DFT results

Compound  Space group  System  Method  Volume per atom [Å^3/atom]  experimental value
TlScAlF7  P21  -  r²SCAN+rVV10  13.7  -
NdFeGe3  I4mm  -  DFT (r2SCAN)  18.6  -
CuEr2Si3  No. 69  -  DFT (PBE)  18.3  -
Ni4CoZr  No. 216  -  DFT (r2SCAN)  12.4  -
NbMgO3F  No. 7  -  DFT (r2SCAN)  11.4  -
Ag3I2Br  No. 71  -  r²SCAN+rVV10  26.5  -
Pb2Hf3C2  No. 166  -  DFT (r2SCAN)  19.0  -
ZrOSe  No. 187  -  HSE06+D3  15.0  -
ReSc2O5  No. 87  no spin  DFT (r2SCAN)  11.4  -
thortveitite (Sc2Si2O7)  C2/m  -  DFT (r2SCAN)  11.5  volume 11.47 Å³/atom (diffraction)
CeLuPaO6  Cmcm  -  r²SCAN+U  12.8  -
ScYLi2O4  No. 26  -  DFT (r2SCAN)  11.3  -
In2BeS4  No. 62  -  r²SCANh  20.3  -
CoCuCs2S2Cl  No. 119  -  DFT (r2SCAN)  25.6  -
Ba3Cr4Mn2As6  Immm  -  DFT (PBE)  21.8  -
SnCoY  No. 62  no spin  DFT (r2SCAN)  20.1  -
NH4FeCl3  No. 8  -  DFT (r2SCAN)  14.2  -
CdMoO7S  No. 4  -  DFT (r2SCAN)  17.4  -
BaCdCo2O5  P4mm  -  r²SCAN+U  12.3  -
CuSrNaC4  No. 8  -  DFT (r2SCAN)  16.9  -
RhPd2Te2  No. 63  no spin  DFT (r2SCAN)  19.3  -
SnGeSeS  No. 160  -  DFT (r2SCAN)  26.3  -
LaCsS2  No. 166  -  DFT (r2SCAN)  32.9  -
Au3CsS2  No. 194  -  HSEsol  36.2  Au3CsS2 (P-3m1): volume 28.11 Å³/atom (diffraction)
PbFCl-type gadolinium oxide chloride  -  -  DFT (PBE)  17.8  -
SnIr2  No. 62  -  DFT (PBE)  16.4  -
Pt3ScB2  No. 191  no spin  DFT (r2SCAN)  13.5  -
In5Ni8Ti3  No. 221  -  DFT (r2SCAN)  14.3  -
OsCuO3  No. 12  -  DFT (r2SCAN)  14.0  -
Mn2Cd3Mg3Te8  No. 31  -  r²SCAN+rVV10  33.6  -
NbMg2EuN4  No. 42  -  DFT (r2SCAN)  13.4  -
NaLiGeF6  P312  -  r²SCANh  11.7  -